Calculated properties

Compound & Space group & System & Theory & Result & measured \\
\hline
rhombohedral Na$_2$Pb$_3$S$_4$ & R-3m & - & HSE06 & calculated least direct gap 1.50 eV; calculated band gap with spin-orbit coupling 1.07 eV & - \\
trigonal BaMg$_2$N$_2$ & P-3m1 & spin polarisation off & r2SCAN & calculated least direct gap 1.64 eV & - \\
triclinic CrO$_{48}$Sc$_7$W$_{12}$ & P1 & - & HSE06 & calculated least direct gap 4.99 eV & - \\
CdZnSeS & I212121 & - & HSE06 & calculated least direct gap 2.16 eV; calculated band gap with spin-orbit coupling 2.07 eV & Cd0.5Zn0.5S0.5Se0.5 (wurtzite, P63mc): band gap 2.43 eV (film, 300 K, optical transmission) \\
triclinic O$_6$PdV$_2$ & P-1 & - & r²SCAN+U & calculated least direct gap 0.85 eV & - \\
rhombohedral AgCrSe$_2$ & R3m & - & HSE06 & calculated least direct gap 1.92 eV & AgCrSe2 (R3m): smallest direct gap 0.84 eV (film, 100 nm, optical absorption edge) \\
MnGe2Se4 & C2/m & - & HSE06 & calculated least direct gap 1.30 eV & - \\
double perovskite Ba$_2$InNbO$_6$ & - & - & HSE06 & calculated least direct gap 5.25 eV; density 6.76 g/cm³; energy above competing phases -55 meV/atom & - \\
monoclinic Ba$_3$Nb$_4$O$_{13}$ & C2/c & - & HSE06 & calculated least direct gap 5.77 eV & - \\
triclinic K$_2$O$_{18}$Te$_4$U$_3$ & P-1 & - & HSE06 & calculated least direct gap 3.66 eV; calculated band gap with spin-orbit coupling 3.34 eV & - \\
trigonal BiInO$_6$Te & P-31c & - & HSE06 & calculated least direct gap 3.68 eV; calculated band gap with spin-orbit coupling 2.92 eV & - \\
monoclinic O$_9$Rb$_2$Ti$_4$ & C2/m & - & HSE06 & calculated least direct gap 4.87 eV; calculated band gap with spin-orbit coupling 4.79 eV & - \\
monoclinic Ag$_2$GeMgSe$_4$ & Pc & - & HSE06 & calculated least direct gap 1.73 eV; calculated band gap with spin-orbit coupling 1.65 eV & - \\
monoclinic Cl$_6$Te$_4$W & C2/c & - & HSE06 & calculated least direct gap 0.82 eV & - \\
MnSeO3 & Pnma & - & r²SCANh & calculated least direct gap 4.33 eV; density 4.95 g/cm³; energy above competing phases 34 meV/atom & - \\
hexagonal Ge$_2$Mo & P6$_2$22 & - & HSE06 & calculated least direct gap 0.80 eV & - \\
tetragonal Br$_2$Na$_4$O & I4/mmm & - & HSE06 & calculated least direct gap 3.47 eV & - \\
monoclinic In$_2$O$_7$V$_2$ & Cm & - & HSEsol & calculated least direct gap 2.40 eV; density 5.17 g/cm³; energy above competing phases 26 meV/atom & - \\
tetragonal Cu$_2$GaInSe$_4$ & I-42m & - & HSE06 & calculated least direct gap 0.83 eV; calculated band gap with spin-orbit coupling 0.75 eV & - \\
orthorhombic ordered Ge$_{0.75}$Si$_{0.25}$Te & Pmn2$_1$ & - & HSE06 & calculated least direct gap 0.48 eV & - \\
monoclinic Sc$_2$SnTe$_4$ & C2/m & - & HSE06 & calculated least direct gap 0.98 eV; calculated band gap with spin-orbit coupling 0.27 eV & - \\
monoclinic Ca$_5$MgO$_6$ & C2/m & - & HSE06 & calculated least direct gap 6.02 eV & - \\
BaSrMgTeO6 & F-43m & - & HSE06 & calculated least direct gap 4.24 eV & - \\
skutterudite CoSb$_3$ & - & - & HSE06 & calculated least direct gap 0.84 eV; calculated band gap with spin-orbit coupling 0.65 eV & band gap 0.04 eV (from Shubnikov-de Haas data, p-type), band gap 0.04 eV (skutterudite, p-type, low-temperature quantum oscillations, Shubnikov-de Haas) \\